* VBrOF6 in P-1, #2: r2SCAN+D4 mean atomic volume 14.9 Å³ per atom
* Y3Co3Sb4 (yttrium cobalt antimonide) in Fdd2, #43: r²SCAN mean atomic volume 22.1 Å³ per atom
* YHfSbO6 in P-31c: PBE mean atomic volume 13.6 Å³ per atom
* PdBF5 in Imm2, #44: r²SCAN mean atomic volume 13.4 Å³ per atom
* TbSbS3 in Cmc21, #36: r²SCAN mean atomic volume 23.6 Å³ per atom
* CuCd(OH)4 in P21, #4: r2SCAN+rVV10 mean atomic volume 8.7 Å³ per atom
* SrLaDyMgS5 in Cmc21, #36: PBE mean atomic volume 23.6 Å³ per atom
* intermetallic Zr2Al in I4/mmm, #139: r²SCAN mean atomic volume 21.1 Å³ per atom
* Li6Zn5O8 (lithium zinc oxide) in P1, #1: r²SCAN mean atomic volume 10.1 Å³ per atom
* K2Mo2RuAs3 (potassium molybdenum ruthenium arsenide) in Amm2, #38: PBE mean atomic volume 24.9 Å³ per atom
* Li2PbO2 (lithium lead oxide) in Pm, #6: r²SCAN mean atomic volume 13.9 Å³ per atom
* Li3NbO4 (lithium niobium oxide) in P-3m1, #164: r²SCAN mean atomic volume 11.8 Å³ per atom; vs experiment: Li3NbO4 (C2/m): volume 9.39 Å³/atom (20 K, diffraction)
* Sr2Cu2CoO2S2 in I4/mmm, #139: r²SCAN mean atomic volume 15.7 Å³ per atom; vs experiment: volume 15.68 Å³/atom (diffraction)
* MgTiCu2 in P4/mmm: r²SCAN mean atomic volume 14.9 Å³ per atom
* LiFeO(SO4) in P-1, #2: r²SCAN mean atomic volume 10.9 Å³ per atom
* Ca7N10 (calcium nitride) in C2/m, #12: r²SCAN mean atomic volume 14.1 Å³ per atom
* KYS2 (potassium yttrium sulfide) in R-3m, #166: r2SCAN+rVV10 mean atomic volume 25.5 Å³ per atom; vs experiment: volume 25.54 Å³/atom (293 K, diffraction)
* Li3RhSi (lithium rhodium silicide) in Cmcm, #63: r2SCAN+rVV10 mean atomic volume 14.4 Å³ per atom
* LiBaNbSe4 (lithium barium niobium selenide) in I-4, #82: PBE mean atomic volume 31.1 Å³ per atom
* RbNi3S4 (rubidium nickel sulfide) in P6/mmm, #191: PBE mean atomic volume 23.7 Å³ per atom
* TlBiSn2S6 in Pmn21: r2SCAN+rVV10 mean atomic volume 23.3 Å³ per atom
* RbGe3NbO9 in P-6c2, #188: r²SCAN mean atomic volume 15.8 Å³ per atom; vs experiment: volume 15.52 Å³/atom (diffraction)
* Rb2ZrI6 (rubidium zirconium iodide) in P4/mnc, #128: r2SCAN+rVV10 mean atomic volume 41.9 Å³ per atom
* CdI2-type PtO2: r2SCAN+D4 mean atomic volume 11.6 Å³ per atom
* Mn3Co3Zn in R-3: r²SCAN mean atomic volume 12.0 Å³ per atom
* Ca6NiAl2 in Immm: r²SCAN mean atomic volume 30.1 Å³ per atom
* KB2PO6 in P21, #4: r²SCAN mean atomic volume 12.5 Å³ per atom
* KNaGdTaO5 in P4/nmm: r²SCAN mean atomic volume 14.7 Å³ per atom
* Na2UF6 in Immm: r2SCAN+U mean atomic volume 13.9 Å³ per atom; vs experiment: Na2UF6 (P3): volume 13.01 Å³/atom (diffraction)
* intermetallic CaW7Ir2 in P4/mmm, #123: PBE mean atomic volume 17.1 Å³ per atom
* SrRh4Si4 (strontium rhodium silicide) in P42/nmc, #137: r²SCAN mean atomic volume 15.9 Å³ per atom
* intermetallic Dy4Os7Sn6 in Im-3m, #229: r²SCAN mean atomic volume 19.4 Å³ per atom